SrB6 [Pm-3m] was studied in DFT-PBE, where its formation energy from the elements equals -0.45 eV per atom. When SrB6 (Pm-3m) is measured, the formation enthalpy is -50.4 kcal/mol (298 K).

CdSb [Pbca] (structure from r2SCAN with the rVV10 vdW correction) was studied in QSGW, where its calculated Eg equals 0.56 eV. Experiment gives it a band gap of 0.46 eV (298 K).

Within vdW-DF2, gamma-LiAlO2 is found to have a unit-cell edge length a of 5.263 Å and a lattice parameter c of 6.314 Å. Measurements on it find a = 5.169, c = 6.268 Å.

delafossite CoPdO2 [R-3m] was studied in hybrid DFT (HSE06), where its V/N equals 10.2 Å^3/atom.

Within vdW-DF-cx, KEuPSe4 [P21/m] is found to have a spin moment per Eu atom of 6.73 μ_B.

cubic Ba2YTaO6 was studied in r²SCAN+D3, where its unit-cell edge length a equals 8.436 Å. In experiments on it, a = 8.42 Å (laboratory powder X-ray diffraction).

Within PBE0, paraelectric SbSI is found to have an electronic part of the relative permittivity (εel) of 7.29. Experiment gives SbSI (phase not stated) an electronic permittivity of 10 (along c, 295 K).

half-Heusler YPtSb was studied in DFT-PBEsol, where its unit-cell edge length a equals 6.528 Å. Experimentally, it has a = 6.532 Å (powder).

LuPd3 [Pm-3m] was studied in hybrid DFT (HSE06), where its formation energy from the elements equals -1.03 eV per atom.

rock-salt EuO was studied in BEEF-vdW, where its magnetic moment per atom equals 3.50 μB per atom. When it is measured, the saturation moment per atom is 3.5 μB (cubic).

Ruddlesden-Popper Sr2TiO4 [I4/mmm] was studied in MS2, where its calculated Eg equals 2.36 eV. Experimentally, it has a band gap of 3.33 eV (Ruddlesden-Popper n=1 layered perovskite, tetragonal, powder, UV-Vis diffuse reflectance).

Within r²SCAN0, Tl6SI4 [P4/mnc] (structure from r2SCAN with the rVV10 vdW correction) is found to have a calculated Eg of 2.86 eV. Experiment gives Tl6SI4 (P4/mnc) a band gap of 2.04 eV (direct).